Calculated properties

When C8H20AsLiO4 (C2/c, no. 15) (at 12 GPa) is calculated with rVV10, the volume is 6.3 Å³/atom.

We ran OFR2 on Ag4SiCS6 (Pm) and found that its computed smallest direct gap is 0.441 eV.

When Ga6Te2Se3S (P3m1, no. 156) is calculated with rev-vdW-DF2, the hole mass (harmonic mean over directions) is 0.248 m_e, the shear modulus (Hill average) is 18.15 GPa, the Young's modulus (Hill average) is 44.98 GPa, the elastic constant C11 is 83.73 GPa and the elastic constant C12 is 21.20 GPa.

When Li2ZnSiS2Te2 (C2, no. 5) is calculated with GGA-PBEsol, the computed smallest direct gap is 1.727 eV.

We ran r²SCAN on Tl2AgSb (Amm2, no. 38) (at 2 GPa) and found that its longest distance from Sb to its first shell of neighbours is 3.257 Å and its change in volume is -5.612 %.

When V4Mo3 (I4/mmm, no. 139) is calculated with PET-OMAD-S (machine-learned potential), the bulk modulus is 205 GPa.

We ran GGA-PBEsol on Hf4N (Cmce) (at 2.5 GPa) and found that its volume is 17.6 Å³/atom.

We ran PET-OMat-S (machine-learned potential) on FePtSb6 (C2/m, no. 12) and found that its lowest optical phonon at the zone centre (negative if imaginary) is 69.56 cm⁻¹.

We ran optB88-vdW on GaBP2 (P-4m2, no. 115) and found that its volume is 16.3 Å³/atom.

When Zr3C (P6322) is calculated with GGA-PBEsol, the volume is 18.5 Å³/atom.

We ran r²SCAN on Ir5Cu (P4/mmm) and found that its lattice constant a is 2.719 Å, its lattice constant c is 11.29 Å, its density is 20.39 g/cm³ and its mean distance to the nearest neighbour is 2.674 Å.

We ran MACE-MPA-0+D3(BJ) (machine-learned potential) on In5AlAs4Sb2 (Pmm2) (+5.4% shear strain between [010] and [100]) and found that its energy relative to the unstrained cell is 2.944 meV/atom and its shear stress is 0.593 GPa.

When ordered W0.75Mo0.25O3 (Pmmm, no. 47) ((010) biaxial strain, ε = +1.6%) is calculated with GGA-PBEsol (remark: doubtful: the gap is so narrow that the bands may be inverted), the hole mass (harmonic mean over directions) is 1.737 m_e.

We ran HSE12s on MnNiS2O8 (P-3m1, no. 164) (remark: without LO-TO splitting) and found that its highest zone-center phonon is 1301 cm-1.

We ran rVV10 on C6H18Br2N2Pd (C2/m) (remark: doubtful) and found that its electron effective mass is 0.65 m_e.

When CoAg2Cu2 (I4/mmm) (+1% biaxial strain in the (001) plane) is calculated with r²SCAN, the density of states within about 0.2 eV of the Fermi level is 0.392 states/eV per atom, the spin polarisation near the Fermi level is -28.67 %, the largest spin moment on one atom is 1.852 μB, the orbital moment of the most magnetic element is 0.084 μB, the energy relative to the unstrained cell is 0.673 meV/atom and the mean in-plane stress, positive in tension is 0.717 GPa.

We ran SOGGA on Au2Cu3 (C2/m, no. 12) and found that its computed band gap is 0.00 eV.

When TiAl2 (Cmmm, no. 65) ((100) biaxial strain, ε = +0.75%) is calculated with PET-OMat-S (machine-learned potential), the volume is 16.1 Å³/atom. In experiments on unstrained TiAl2 (Cmmm), the volume is 16.09 Å³/atom (diffraction).

When InAlAs2 (P3m1) (-3% biaxial strain in the (11-20) plane) is calculated with LDA, the energy relative to the unstrained cell is 18.15 meV/atom and the mean in-plane stress, positive in tension is -3.755 GPa.

When Fe5Ni6Al (Immm, no. 71) (+0.75% uniaxial deformation along [001]) is calculated with PET-OMat-S (machine-learned potential), the volume is 11.3 Å³/atom.

We ran r²SCAN on lead(II) zirconate (PbZrO3) (Amm2, no. 38) and found that its onset of strong absorption (10 per μm) is 4.255 eV, its reflectance at 589 nm is 17.70 %, its refractive index at 589 nm is 2.453, its extinction coefficient at 589 nm is 0.000, its refractive index at 193 nm is 2.573 and its extinction coefficient at 193 nm is 2.038. As measured, PbZrO3 (Pbam) has a refractive index of 2.16 (at 589 nm, least principal value).

When Ti3RuCoCu (I4/mmm) is calculated with r²SCAN, the magnetic moment is 0.08 μB/atom.

When C8H9BrN2O3 (P-1, no. 2) is calculated with SCAN+rVV10 (remark: doubtful: it includes the strain energy of another functional's geometry), the formation energy is -0.40 eV/atom.

When Pt2CoAl3 (P4/mmm, no. 123) is calculated with GGA-PBEsol, the lowest optical phonon at the zone centre (negative if imaginary) is 52.83 cm⁻¹.